[HSE06] ordered Mg0.25Cd0.25Hg0.5Se (I-42m), uniaxial strain ∥ [100]: -1.6%: lattice constant c = 12.25 Å, density = 6.228 g/cm³, mean distance to the nearest neighbour = 2.612 Å, shortest distance from Mg to its first shell of neighbours = 2.581 Å, longest distance from Mg to its first shell of neighbours = 2.581 Å, mean transverse strain = 0.666 %
[PBEsol] Ag2ZnHfTe4 (I-4): hole mass (harmonic mean over directions) = 0.454 m_e, shear modulus (Hill average) = 10.28 GPa, Young's modulus (Hill average) = 28.80 GPa, elastic constant C11 = 58.01 GPa, elastic constant C12 = 43.04 GPa
[PBEsol] RuBiSe (P21/c): volume = 20.7 Å³/atom
[PET-MAD-S 1.6 (machine-learned potential)] LaY3Te4F4 (P2/m): bulk modulus = 62 GPa
[PBEsol] Zr3CN2 (Cm) (remark: without LO-TO splitting): top optical phonon = 567 cm-1
[PBEsol] TbRu2B2 (I4/mmm), -0.5% uniaxial strain along [110]: lowest optical phonon at the zone centre (negative if imaginary) = 101.0 cm⁻¹
[HSE06] MgZnS2 (I-42d): calculated smallest direct gap = 3.943 eV
[HSE06] PdNi3 (Pm-3m), constrained to the Ni3Fe lattice: density of states within about 0.2 eV of the Fermi level = 0.398 states/eV per atom, spin polarisation near the Fermi level = -41.14 %, largest spin moment on one atom = 0.903 μB
[PET-OMat-S (machine-learned potential)] ZrAuZnSn (Pmmm): volume = 19.4 Å³/atom
[r2SCAN+D3(BJ)] ordered In0.75Ga0.25Se0.5S0.5 (R3m), under biaxial strain of +2% in the (0001) plane: energy relative to the unstrained cell = 6.404 meV/atom, mean in-plane stress, positive in tension = 1.870 GPa
[r2SCAN+D3(BJ)-ATM] alpha-vanadium pentoxide, shear strain of +0.75% between the [010] and [100] directions: energy relative to the unstrained cell = 0.101 meV/atom, shear stress = 0.344 GPa
[r²SCAN] Ba2Te2SeS (P1) (remark: without LO-TO splitting): top optical phonon = 287 cm-1
[PBEsol] Ga3AlP3N (Pm): calculated band gap = 0.00 eV
[PET-OMAD-S (machine-learned potential)] Al3GaP3N (Pmm2): elastic Debye temperature = 512.7 K
[HSE06] Sc4ZrRh (P4/mmm): calculated band gap = 0.00 eV
[PBEsol] potassium metaborate (I-42d): volume = 9.9 Å³/atom; vs observed: KBO2 (R-3c): volume = 14.37 Å³/atom (diffraction)
[PET-MAD-S 1.6 (machine-learned potential)] omega-phase titanium, uniaxial strain ∥ [0001]: +1.5%: lowest optical phonon at the zone centre (negative if imaginary) = 132.9 cm⁻¹
[LDA] KHg2AlS4 (I222): volume = 23.8 Å³/atom
[TASK] CaBi2HfO6 (R3), at 6 GPa: calculated smallest direct gap = 4.508 eV
[PET-MAD-S 1.6 (machine-learned potential)] AuRuSr2Si2 (P-4m2) (remark: doubtful: it relaxed to a cell whose proportions differ from the given one's by over 8%): elastic constant C44 = 38.87 GPa, Poisson's ratio (Hill average) = 0.192, longitudinal speed of sound in a polycrystal = 3.217 km/s, transverse speed of sound in a polycrystal = 1.985 km/s, elastic Debye temperature = 228.8 K
[r²SCAN] WCd2MgO6 (R3): elastic constant C13 = 85.65 GPa, elastic constant C33 = 172.1 GPa, elastic constant C44 = 69.94 GPa, Poisson's ratio (Hill average) = 0.286, longitudinal speed of sound in a polycrystal = 5.558 km/s, transverse speed of sound in a polycrystal = 3.043 km/s
[HSE06] Al5HfTaTi (P4/mmm): lowest optical phonon at the zone centre (negative if imaginary) = 113.2 cm⁻¹
[HSEsol+SOC] CoFeMn2Ba2P4 (C222), at p = 6 GPa: calculated band gap = 0.00 eV
[r²SCAN] Bi3Ca2 (Immm): bulk modulus = 41 GPa